Calculations on monoclinic As₂Sb₂SeTe₅ (Pm) (under biaxial strain of -0.5% in the (001) plane) with PBE+D3(BJ) yield a maximum distance from As to its first-shell neighbors of 3.045 Å and an ε_zz (z normal to the (001) plane) of 0.569 %.
Calculations on θ-alumina with r2SCAN yield a m_e* of 0.40 m0.
With PBEsol, we obtain for rock-salt gadolinium arsenide a net magnetic moment μ of 3.49 μ_B/atom.
With HSE06, we obtain for trigonal CdZnO₂ (P3m1) a calculated band-gap energy of 1.46 eV.
Calculations on orthorhombic germanium difluoride (GeF₂) (P2₁2₁2₁) (+3% [001] uniaxial strain) with rev-vdW-DF2 yield a volume per atom of 16.0 Å^3/atom. Experiment gives unstrained GeF2 (P212121) a volume of 16.73 Å³/atom (diffraction).
With SevenNet-0 (machine-learned potential), we obtain for orthorhombic tantalum pentoxide (Ta₂O₅) (Cmmm) (+4.5% [100] uniaxial strain) a volume per atom of 14.5 Å^3/atom. When unstrained Ta2O5 (Pmmm) is measured, the volume is 12.73 Å³/atom (diffraction).
With MACE-MPA-0 (machine-learned potential), we obtain for Tl2PbO3 (Cmcm) a ΔH_f of -0.82 eV/atom.
With optB88-vdW, we obtain for rhombohedral Ta₄VC₅ (R3̄m) (remark: doubtful: it includes the strain energy of another functional's geometry) a ΔH_f of -0.68 eV/atom.
Calculations on BaTiSi3O9 (P-6c2) (-1% biaxial strain in the (10-10) plane) with PET-OMat-S (machine-learned potential) yield a volume per atom of 13.7 Å^3/atom. In the lab, unstrained BaTiSi3O9 (P-6c2) shows a volume of 13.31 Å³/atom (diffraction).
With MACE-MPA-0 (machine-learned potential), we obtain for rhombohedral Li₄CaHgSn₂ (R3̄m) a ΔH_f of -0.42 eV/atom.
With PBE+D3(BJ), we obtain for 1T-hafnium disulfide (P3̄m1) (under biaxial strain of -1% in the (0001) plane) an ε_zz (z normal to the (0001) plane) of 0.378 %.
Calculations on rhombohedral Sn₂GeSi (R3m) (-3% [0001] uniaxial strain) with LDA (remark: doubtful) yield an avg. Fermi velocity v_F of 4.401 10⁵ m/s.
With MACE-MPA-0 (machine-learned potential), we obtain for tetragonal BaPbIrO₄ (I4mm) (remark: without LO-TO splitting) a top zone-centre optical mode of 535 cm^-1.
With optB88-vdW, we obtain for trigonal GeC₅ (P3m1) a ΔH_f of 0.79 eV/atom.
With HSE06, we obtain for rhombohedral TiSnN₂ (R3̄m) (7.5 GPa) a calculated band-gap energy of 0.00 eV.
Calculations on tetragonal Ge₂HfTiO₆ (P4/mmm) with HSE06 yield a calculated minimum direct band gap of 2.775 eV.